compound, symmetry, system, experiment, functional, result
Mg4TiSnO8, "F-43m, no. 216", +3% [110]/[001] shear strain, -, PW91, calculated band gap 2.99 eV
CdHgBr2I2, "P-4m2, no. 115", +1% uniaxial strain parallel to [110], -, B3LYP, calculated smallest direct gap 2.450 eV
TiV3Co4Si4, "Pm, no. 6", -0.8% uniaxial strain parallel to [100], -, PET-OMat-S (machine-learned potential), volume 12.3 Å³ per atom
WSeTe, P63mc, -, -, LDA, hole mass (harmonic mean over directions) 0.964 m_e
NaGdTi2O6, I-42m, -, -, SevenNet-0 (machine-learned potential), formation energy -3.03 eV per atom
Mn2CoCuSb2, "P-4m2, no. 115", "under biaxial strain of +3% in the (100) plane, other dimensions fixed", -, revPBE, magnetic moment 1.33 μB per atom
molybdenum diselenide, -, 2D sheet, -, PBEsol, ionization energy 5.36 eV
Hf3NbSe8, -, 2D sheet, -, r²SCAN, work function 5.15 eV
TiO2-II, Pbcn, +1% uniaxial strain along [001], unstrained TiO2 (P42/mnm): volume = 10.38 Å³/atom (diffraction), LDA, volume 10.0 Å³ per atom
CoFe, Cmmm, +1.5% uniaxial strain along [100], "unstrained CoFe (phase not stated): band gap = 0 eV (metallic, no gap)", WC, calculated band gap 0.00 eV
Hf3ZrSe5Te3, "Pm, no. 6", "(001) biaxial strain, ε = -4.5%", -, HSE06, calculated band gap 0.00 eV
GeScInTe4, "I-4m2, no. 119", -, -, PBEsol, formation energy -0.45 eV per atom